DFT results

According to B3LYP, ordered In0.75Al0.25P0.25As0.75 (space group No. 25) has a computed smallest direct gap of 0.945 eV.
In the lab, unstrained LiTaO3 (R3c) shows a smallest direct gap of 4.9 eV (298 K). At the DD-PBE0 level, LiNbO3-type LiTaO3 ([0001] axis strained uniaxially by -1.5%) shows a computed smallest direct gap of 5.853 eV.
According to LDA, CaSiAs2 (space group No. 122) has a computed smallest direct gap of 1.102 eV.
At the DD-r²SCANH level, GaAl2Sb3 (space group No. 157) shows a computed smallest direct gap of 1.241 eV.
Experiment gives unstrained Ag3PS4 (Pmn21) a band gap of 2.43 eV (powder, diffuse reflectance). According to HSE06, Ag3PS4 (space group No. 31) (-0.5% (100) biaxial strain) has a computed smallest direct gap of 2.336 eV.
According to HSE06, Cs3CdH5 (space group No. 140) has a computed smallest direct gap of 3.645 eV.
According to r²SCANh, GaNbO4 (space group No. 216) ([110] axis strained uniaxially by -0.75%) has a computed smallest direct gap of 6.417 eV.
At the r²SCANh level, HfGe3O8 (space group No. 12) shows a computed smallest direct gap of 3.687 eV.
According to HISS, Cu2HgGeS2Te2 (space group No. 5) (-2% (010) biaxial strain) has a computed smallest direct gap of 1.143 eV, an energy relative to the unstrained cell of 4.583 meV/atom and a mean in-plane stress, positive in tension of -1.550 GPa.
At the DD-RSH-CAM level, Rb4SeTe (space group R-3m) (-1.2% biaxial strain in the (11-20) plane) shows a computed smallest direct gap of 3.861 eV.
In experiments on Bi2S3 (Pnma), the smallest direct gap is 1.7 eV (electrodeposited film). According to PBEsol, Bi2S3 (space group No. 167) ([0001] axis strained uniaxially by -0.8%) has a computed smallest direct gap of 1.388 eV.
According to HSE06, SiGe (space group P-4m2) has a computed smallest direct gap of 1.117 eV.
According to HSE06, Al2B3N5 (space group No. 119) (-2% (100) biaxial strain) has a computed smallest direct gap of 4.360 eV, an energy relative to the unstrained cell of 15.56 meV/atom and a mean in-plane stress, positive in tension of -16.85 GPa.
At the HSE06 level, SrAl2C2 (space group No. 164) shows a computed smallest direct gap of 2.096 eV.
According to HISS, ordered Cd0.25Hg0.75Se0.75Te0.25 (space group No. 160) has a computed smallest direct gap of 0.538 eV.
At the CAM-B3LYP level, NaAlPH (space group P63mc) shows a computed smallest direct gap of 6.686 eV.